Computed values

Ga2PN [Pmc21]
functional: DFT (r2SCAN)
V/N: 15 Å³/atom

Sn2TiSe5S [Cm]
functional: rev-vdW-DF2
V/N: 24 Å³/atom

Ta5Ti2 [R-3m], +1% uniaxial strain along [11-20]
functional: DFT-PBEsol
V/N: 17 Å³/atom

VBaO2H [P4/mmm]
functional: DFT (r2SCAN)
V/N: 12 Å³/atom

3R-CuCNS, +1.6% uniaxial strain along [11-20]
functional: MACE-MPA-0 (machine-learned potential)
V/N: 18 Å³/atom
expt.: unstrained CuCNS (Pbca): volume 16.53 Å³/atom (diffraction)

ZrCs2Br5Cl [I4mm]
functional: DFT-PBEsol
V/N: 34 Å³/atom

D019 Co3Mo, -2% uniaxial strain along [1-100]
functional: DFT-PBEsol
V/N: 11 Å³/atom
expt.: unstrained Co3Mo (P63/mmc): volume 11.69 Å³/atom (diffraction)

Sc4P3S [Cmmm], +0.8% biaxial strain in the (100) plane
functional: SevenNet-0 (machine-learned potential)
V/N: 19 Å³/atom

cubic Laves phase Al2Sc
functional: DFT-PBEsol
V/N: 18 Å³/atom

HfSn3S6Se2 [P3m1]
functional: rev-vdW-DF2
V/N: 24 Å³/atom

KAg3ZrSe2S2 [Cmm2], +1% biaxial strain in the (001) plane
functional: hybrid DFT (HSE06)
V/N: 29 Å³/atom

PbS [Cmcm], at 8 GPa
functional: rev-vdW-DF2
V/N: 23 Å³/atom
expt.: PbS (Fm-3m) at ambient pressure: volume 26.06 Å³/atom (250 K, diffraction)

Ca2BiI [R-3m], P2/m order with 50% unlike pairs
functional: DFT-PBEsol
V/N: 34 Å³/atom

In2CuNi2 [P-3m1], +1.5% biaxial strain in the (0001) plane
functional: DFT-PBEsol
V/N: 16 Å³/atom

RhRb3O4 [I4/mmm]
functional: DFT (r2SCAN)
V/N: 20 Å³/atom

LuLiCl4 [I41/a]
functional: SCAN
V/N: 22 Å³/atom